Calculations on hcp Ho with DFT-LDA (remark: 4f moments left out) yield a magnetic moment of 0.00 μB/atom. In experiments on Ho (P63/mmc), the saturation moment per atom is 10.34 μB (low-temperature saturation magnetization). Calculations on CdI2-type VCl$_{2}$ [P-3m1] with HSEsol yield a volume of 22.9 Å³/atom. With OFR2, we obtain for AlB2-type ErSi$_{2}$ a lattice constant a of 4.059 Å and a lattice constant c of 3.849 Å. In the lab, it shows a = 3.799, c = 4.09 Å (hexagonal, AlB2 type, Si-deficient, also given as ErSi1.7). With RPBE, we obtain for A15 Ti$_{3}$Ir a volume of 16.1 Å³/atom. As measured, it has a volume of 15.71 Å³/atom (diffraction). With HSE, we obtain for matlockite-type SrClF [P4/nmm] a formation energy of -3.41 eV/atom. With HSE06+D3, Reuss's bound, as under hydrostatic pressure, we obtain for delafossite CoPdO$_{2}$ a bulk modulus of 239 GPa. As measured, it has a bulk modulus of 224 GPa (delafossite, 3rd-order Birch-Murnaghan fit, high-pressure XRD). With optB88-vdW, we obtain for Cr$_{2}$N [P-31m] (remark: in its own antiferromagnetic order) a magnetic moment of 0.00 μB/atom. Calculations on stannite Cu$_{2}$ZnGeSe$_{4}$ (r2SCAN-optimized structure) with HSE yield a calculated band gap of 0.81 eV. Measurements on Cu2ZnGeSe4 (tetragonal) find a band gap of 1.63 eV. With GGA-PBEsol, we obtain for LiIn [Fd-3m] a bulk modulus of 38 GPa. In experiments on it, the bulk modulus is 39 GPa (NaTl type). With DFT-LDA, we obtain for CsLaP$_{4}$O$_{12}$ [P2$_{1}$] a volume of 15.8 Å³/atom. As measured, it has a volume of 16.23 Å³/atom (293 K, diffraction). With r2SCAN+D4, we obtain for zinc-blende GaP a TO phonon at Γ of 365 cm⁻¹. Experimentally, it has a zone-centre TO phonon of 367 cm⁻¹ (300 K). Calculations on CoPt$_{3}$ [Pm-3m] with DFT-LDA yield an isotropic shear modulus of 117 GPa, an isotropic Young's modulus of 308 GPa, an isotropic Poisson's ratio of 0.322, an elastic constant C11 of 404 GPa, an elastic constant C12 of 231 GPa and an elastic constant C13 of 231 GPa. Measurements on it find a C11 of 297 GPa (L12 ordered (Cu3Au type), single crystal, 300 K, inelastic neutron scattering).